First-principles data

hexagonal Ba3C (space group No. 193), under biaxial strain of +1% in the (0001) plane, other dimensions fixed
functional: RPBE
DOS near EF (about ±0.2 eV): 0.717 states/eV per atom
ΔE vs. the undeformed cell: 1.091 meV atom⁻¹
avg. in-plane stress (+ = tension): 0.348 GPa

tetragonal Ca2TiMoO6 (space group No. 123)
functional: DFT-PBEsol
density of states at the Fermi energy: 0.237 states/eV per atom

monoclinic MgSnO2 (space group No. 6)
functional: r2SCAN+D3(BJ)
mean atomic volume: 17 Å³/atom

Hf2WNbO8 (space group Cmmm)
functional: DFT-PBEsol
DOS near EF (about ±0.4 eV): 0.512 states/eV per atom

NiCu2 (space group Fm-3m), on the lattice of NiPt2
functional: MACE-MPA-0 (machine-learned potential)
remark: without LO-TO splitting
highest Γ-point phonon frequency: 187 cm-1

YAlN2 (space group R3m)
functional: MS2
directional harmonic mean hole mass ⟨1/mh*⟩⁻¹: 2.466 mₑ

rhombohedral VNbCSi (space group No. 160), using the TiNbCSi cell parameters
functional: DFT-PBEsol
avg. NN distance rNN: 2.243 Å
⟨d⟩ from the V site to its 3 NNs: 2.033 Å

tetragonal NdAu2Ge2 (space group No. 139), using the NdAu2Si2 cell parameters
functional: DFT-PBEsol
DOS near EF (about ±0.2 eV): 1.243 states/eV per atom
spin polarization near the Fermi level: 77.80 %
maximum site-projected spin moment: 3.085 μ_B

ZrSiC2 (space group P63mc)
functional: HSE03
computed band gap: 1.2 eV

cubic Cs2NaInCl6 (cesium sodium indium chloride) (space group No. 225), ε_biax = +0.8% in the (001) plane
functional: HSE06@PBE
computed band gap: 4.5 eV
observed: unstrained Cs2NaInCl6 (Fm-3m): optical gap 4.9 eV (powder, UV-vis absorption)

trigonal HfV2Si3C6 (space group No. 157)
functional: SCAN
computed band gap: 0.0 eV

anatase hafnium oxide
functional: PW91
stiffness matrix element C33: 226.7 GPa
stiffness matrix element C44: 18.77 GPa
Poisson's ratio (Hill): 0.393
polycrystalline longitudinal sound velocity: 5.421 km/s
S-wave velocity of the polycrystalline material: 2.274 km/s
θD from elastic constants: 315.7 K
observed: HfO2 (P21/c): Debye temperature 484 K (polycrystal, from elastic constants, from sonic-resonance elastic moduli); HfO2 (phase not stated): Poisson's ratio 0.2